## cubic CoCrFeZn (space group F-43m)
DFT (PBEsol) results
volume per atom: 12.0 Å³/atom

## α-hafnium
PET-OMat-S (machine-learned potential) results
volume per atom: 22.4 Å³/atom
lab value: volume = 22.35 Å³/atom (diffraction)

## monoclinic F2HfO2Zn (space group Cm)
DFT (PBEsol) results
volume per atom: 11.0 Å³/atom

## rhombohedral CoFe (space group R-3m)
EAM (force field) results
volume per atom: 11.3 Å³/atom
lab value: CoFe (Pm-3m): volume = 11.66 Å³/atom (diffraction)

## cubic cesium silver antimony chloride
PBE+D3 results
volume per atom: 31.3 Å³/atom
lab value: volume = 30.32 Å³/atom (213 K, diffraction)

## Zr3TiO8 (space group I-42m)
SevenNet-0 (machine-learned potential) results
volume per atom: 11.4 Å³/atom

## akimotoite (magnesium metasilicate)
rigid-ion Morse (force field) results
volume per atom: 9.3 Å³/atom
lab value: volume = 8.75 Å³/atom (diffraction)

## monoclinic C5Nb6
PET-OMAD-S (machine-learned potential) results
volume per atom: 12.0 Å³/atom
lab value: volume = 12.00 Å³/atom (diffraction)

## Si3Ge2Sn (space group P3m1)
DFT (PBE) results
volume per atom: 23.9 Å³/atom

## titania-II (space group Pbcn)
MACE-MPA-0 (machine-learned potential) results
volume per atom: 10.6 Å³/atom
lab value: TiO2 (P42/mnm): volume = 10.40 Å³/atom (diffraction)

## Be2CdZnTe4 (space group Cm)
DFT (r2SCAN) results
volume per atom: 26.9 Å³/atom

## monoclinic AlN6Sc4Y (space group Cm)
DFT (LDA) results
volume per atom: 11.0 Å³/atom

## monoclinic barium bismuthate (space group C2/m)
DFT (PBE) results
volume per atom: 17.1 Å³/atom
lab value: volume = 16.35 Å³/atom (diffraction)

## monoclinic Ba2HfO12Sc4Zr (space group Pm)
DFT (PBEsol) results
volume per atom: 12.5 Å³/atom

## Hf3ZrO8 (space group Immm)
DFT (PBE) results
volume per atom: 12.8 Å³/atom

## Ba2CaPbTi4O12 (space group I4/mmm)
MACE-MPA-0 (machine-learned potential) results
volume per atom: 12.6 Å³/atom